* Zr2Ta3NbN2 (space group P4mm, No. 99), +1.6% biaxial strain in the (001) plane: r2SCAN meta-GGA volume 15.7 A^3/atom
* L12 TiPt3, +0.5% uniaxial strain along [001]: TPSS volume 15.1 A^3/atom [measured: unstrained TiPt3 (Pm-3m): volume = 14.80 Å³/atom (diffraction)]
* Pb3Ge2Sn (space group I-4m2), -2.25% biaxial strain in the (001) plane: DFT (PBEsol) volume 33.1 A^3/atom
* Sc3GaAl3P7 (space group R3m, No. 160): r2SCAN meta-GGA volume 22.7 A^3/atom